Compound  Space group  Case  Functional  Bulk modulus [GPa]  measured
Cu2CoMo  P4mm  -  MACE-MPA-0 (machine-learned potential)  151  -
body-centered cubic columbium  -  under an applied pressure of 6 GPa  DFT (PBEsol)  202  Nb (Im-3m) at ambient pressure: bulk modulus 171.62 GPa (298 K)
ordered In0.5Al0.5N  R3m  (0001) biaxial strain, ε = +1.5%  DFT (PBEsol)  148  -
wurtzite ZnS  P63mc  at 10 GPa  DFT (PBEsol)  121  ZnS (P63mc) at ambient pressure: bulk modulus 80 GPa (energy-dispersive x-ray diffraction in a diamond anvil cell)
VZrC2  P-6m2  -  DFT (PBEsol)  205  -
CdPb2Te3  P-3m1  -  PET-OMAD-S (machine-learned potential)  43  -
rock-salt scandium monosulphide  Fm-3m  under an applied pressure of 5 GPa  DFT (PBEsol)  132  -
Ag  Fm-3m  -  DFT (PBEsol)  118  bulk modulus 104 GPa (single crystal, 300 K, ultrasonic pulse-echo)
ordered Cd0.5Mg0.5S  P3m1  -  DFT (PBEsol)  60  -
ordered Ta0.5Nb0.5C  P4/nmm  m/n superlattice, m = 2, n = 2  DFT (PBEsol)  333  -
cubic perovskite caesium cadmium fluoride  -  -  DFT (PBEsol)  63  bulk modulus 63.31 GPa (cubic perovskite, 298 K, adiabatic, from single-crystal elastic constants, ultrasonic pulse)
Cu2Ir  I4/mmm  -  PET-OMat-S (machine-learned potential)  197  -
NiIr3  P4/mmm  -  PET-OMat-S (machine-learned potential)  294  -
MoWCSi  Pmm2  -  PET-OMat-S (machine-learned potential)  242  -
Ag3Ti  P4/mmm  -  MACE-MPA-0 (machine-learned potential)  90  -
rock-salt tantalum(IV) carbide  -  under an applied pressure of 4 GPa  DFT (PBEsol)  364  TaC (Fm-3m) at ambient pressure: bulk modulus 330 GPa (298 K, isothermal)